Within DFT (PBEsol), Al4Pt3Co (space group R3) (pressure: 1.5 GPa) is found to have a density of states within about 0.2 eV of the Fermi level of 0.600 states/eV per atom.

Within r2SCAN+D3(BJ)+SOC, famatinite (Cu3SbS4) (uniaxial strain ∥ [100]: +2%) is found to have a density of states within about 0.2 eV of the Fermi level of 0.138 states/eV per atom, an energy relative to the unstrained cell of 1.215 meV/atom and a uniaxial stress, positive in tension of 1.047 GPa.

Within hybrid DFT (HSE06), Ga2Co3V (space group P4/mmm) is found to have a density of states within about 0.2 eV of the Fermi level of 0.369 states/eV per atom.

AuCuBa2O4 (space group P4/mmm) (-3% biaxial strain in (100), no Poisson relaxation) was studied in DFT (PBEsol) (remark: doubtful), where its density of states within about 0.2 eV of the Fermi level equals 0.623 states/eV per atom.

Within DFT (PBEsol), CrMoV2 (space group F-43m) (+3% biaxial strain in (001), no Poisson relaxation) is found to have a density of states within about 0.2 eV of the Fermi level of 0.954 states/eV per atom, a mean Fermi velocity of 4.566 10⁵ m/s, an energy relative to the unstrained cell of 37.47 meV/atom and a mean in-plane stress, positive in tension of 14.30 GPa.

Ag3Au2Zn (space group P4/mmm) was studied in LDA (VWN), where its density of states within about 0.2 eV of the Fermi level equals 0.286 states/eV per atom.

Within MS-PBEl, VNbN2 (space group P3m1) is found to have a density of states within about 0.2 eV of the Fermi level of 0.427 states/eV per atom and a mean Fermi velocity of 2.872 10⁵ m/s.

CoIrGe2 (space group Pmn21) was studied in DFT (LDA), where its density of states within about 0.2 eV of the Fermi level equals 0.750 states/eV per atom.

Gd2B (space group R-3m) was studied in SOGGA, where its density of states within about 0.2 eV of the Fermi level equals 1.540 states/eV per atom, its mean Fermi velocity equals 1.694 10⁵ m/s, its spin polarisation near the Fermi level equals -9.28 % and its largest spin moment on one atom equals 6.968 μB.

Sr6AlFeO2 (space group Fm-3m) was studied in optB88-vdW+U, where its density of states within about 0.2 eV of the Fermi level equals 1.222 states/eV per atom, its spin polarisation near the Fermi level equals -62.94 % and its largest spin moment on one atom equals 3.558 μB.

Within DFT (PBEsol), In3Rh2Zr3 (space group P-62m) is found to have a density of states within about 0.2 eV of the Fermi level of 0.453 states/eV per atom, a shear modulus (Hill average) of 61.44 GPa, a Young's modulus (Hill average) of 159.4 GPa, an elastic constant C11 of 215.7 GPa, an elastic constant C12 of 98.53 GPa and an elastic constant C13 of 93.26 GPa.

Ta2PtCu3 (space group R-3m) was studied in HSEsol, where its density of states within about 0.2 eV of the Fermi level equals 0.532 states/eV per atom.

Within DFT (r2SCAN), Ti3W5 (space group P-4m2) (remark: doubtful) is found to have a density of states within about 0.2 eV of the Fermi level of 0.998 states/eV per atom.

Within DFT (r2SCAN), W2SiP (space group P4mm) is found to have a density of states within about 0.2 eV of the Fermi level of 0.263 states/eV per atom and a mean Fermi velocity of 6.477 10⁵ m/s.

Within DFT (PBEsol), IrO2 (space group P42/mnm) is found to have a density of states within about 0.2 eV of the Fermi level of 0.475 states/eV per atom, a Drude plasma energy (mean over directions) of 3.936 eV, a Drude plasma energy (in the basal plane) of 4.240 eV, a Drude plasma energy (along c) of 3.244 eV, a resistivity times mean free path, ρλ (mean over directions) of 11.97 10⁻¹⁶ Ω m² and a resistivity times mean free path, ρλ (in the basal plane) of 10.73 10⁻¹⁶ Ω m².

Within vdW-DF-C09, NbSiP (space group P4/nmm) is found to have a density of states within about 0.2 eV of the Fermi level of 0.224 states/eV per atom.

Ta6GeSi2 (space group P-62m) was studied in HSEsol, where its density of states within about 0.2 eV of the Fermi level equals 0.685 states/eV per atom.

Within PBEsol+SOC, LiB (space group P63/mmc) is found to have a density of states within about 0.2 eV of the Fermi level of 0.159 states/eV per atom and a mean Fermi velocity of 5.672 10⁵ m/s.

Zn4LuCa (space group F-43m) was studied in DFT (r2SCAN), where its density of states within about 0.2 eV of the Fermi level equals 0.394 states/eV per atom, its Drude plasma energy (mean over directions) equals 5.086 eV and its resistivity times mean free path, ρλ (mean over directions) equals 13.54 10⁻¹⁶ Ω m².

AgY2Cd (space group Fm-3m) was studied in DFT (LDA), where its density of states within about 0.2 eV of the Fermi level equals 0.958 states/eV per atom, its mean Fermi velocity equals 3.363 10⁵ m/s, its shear modulus (Hill average) equals 26.07 GPa, its Young's modulus (Hill average) equals 70.22 GPa, its elastic constant C11 equals 95.08 GPa and its elastic constant C12 equals 67.15 GPa.

CuAuSrGe2 (space group I-4m2) was studied in MS-B86bl, where its density of states within about 0.2 eV of the Fermi level equals 0.313 states/eV per atom.

When unstrained FeGe2 (I4/mcm) is measured, the ordered moment is 1.2 μB (for Fe). CuAl2-type FeGe2 (uniaxial strain ∥ [001]: -1.6%) was studied in TM, where its density of states within about 0.2 eV of the Fermi level equals 0.394 states/eV per atom, its spin polarisation near the Fermi level equals -2.90 % and its largest spin moment on one atom equals 1.452 μB.

Within DFT (LDA), Ga6PdLa (space group P4/mmm) (remark: doubtful) is found to have a density of states within about 0.2 eV of the Fermi level of 0.304 states/eV per atom.

Hf3Ru2Ni (space group P4/mmm) was studied in DFT (r2SCAN), where its density of states within about 0.2 eV of the Fermi level equals 0.645 states/eV per atom.